Simulation summary

## CaBaS$_{2}$ [R$\bar{3}$m], start: r²SCAN
GW (G0W0 from r2SCAN) results
computed electronic band gap: 3.87 eV

## 2H-SiC
r2SCAN, of the electrons alone, at long wavelengths results
refractive index n: 2.566
optical birefringence: 0.066
observed: refractive index 2.6686 (2H, at 500 nm); SiC (α (4H or 6H)): size of the birefringence 0.043 (single crystal, at 589 nm)

## montroydite (HgO)
r2SCAN results
formation energy from the elements: -0.36 eV atom⁻¹
observed: formation enthalpy -21.71 kcal/mol (montroydite, red form)

## PtCuAsS$_{2}$ [Cmc2$_{1}$]
r2SCAN+rVV10 results
average volume per atom: 17.3 Å3/atom
observed: volume 17.45 Å³/atom (diffraction)